Calculated properties

Ba<sub>2</sub>HfS<sub>2</sub>Se<sub>2</sub> (I4/mmm, no. 139) (-1.2% biaxial strain in the (001) plane) was studied in rVV10+SOC, where its volume per atom equals 28.7 Å³/atom. Within HSE06, Ca3SiO (Imma) is found to have a volume per atom of 20.8 Å³/atom. In the lab, Ca3SiO (Pnma) shows a volume of 20.98 Å³/atom (diffraction). Rb<sub>2</sub>GaScO<sub>4</sub> (P2/m, no. 10) was studied in PBEsol, where its volume per atom equals 13.7 Å³/atom. Within optB88-vdW, In<sub>3</sub>Ga (I4/mmm, no. 139) is found to have a volume per atom of 26.5 Å³/atom. Within PBEsol, Rh<sub>10</sub>SnPb (C2/m, no. 12) (-2% uniaxial strain along [100]) is found to have a volume per atom of 14.6 Å³/atom. TiZnSi (Cmcm) was studied in HSE06, where its volume per atom equals 15.0 Å³/atom. TiSnPtS6 (R3) was studied in rev-vdW-DF2, where its volume per atom equals 20.9 Å³/atom. Within PBEsol, NbV<sub>3</sub>Pt<sub>6</sub>Zn<sub>2</sub> (I4mm, no. 107) is found to have a volume per atom of 14.2 Å³/atom. Within PET-MAD-S 1.6 (machine-learned potential), Ca₂AuN (R3m, #160) is found to have a volume per atom of 20.1 Å³/atom. When Ca2AuN (Cmcm) is measured, the volume is 19.89 Å³/atom (diffraction). Within PET-MAD-S 1.6 (machine-learned potential), CaYIr4 (F-43m) is found to have a volume per atom of 17.8 Å³/atom. Br (R-3m) was studied in PET-MAD-S 1.6+D3(BJ) (machine-learned potential), where its volume per atom equals 33.3 Å³/atom. Experimentally, Br (Cmce) has a volume of 32.57 Å³/atom (123 K, diffraction). FePtNi<sub>10</sub> (C2/m, no. 12) (-2.4% uniaxial strain along [010]) was studied in EAM (force field), where its volume per atom equals 11.0 Å³/atom. Sr<sub>2</sub>SH<sub>2</sub> (P-3m1, no. 164) was studied in r2SCAN, where its volume per atom equals 21.2 Å³/atom. Within HSE06, CaAgIn<sub>2</sub> (R3m, no. 160) is found to have a volume per atom of 26.8 Å³/atom. Na<sub>3</sub>Ag<sub>2</sub>AuF<sub>6</sub> (C2/m, no. 12) (-0.8% biaxial strain in the (001) plane) was studied in rev-vdW-DF2, where its volume per atom equals 15.4 Å³/atom. SrPdF6 (Fm-3m) (+3% biaxial strain in the (001) plane) was studied in r2SCAN+D3(BJ), where its volume per atom equals 20.9 Å³/atom.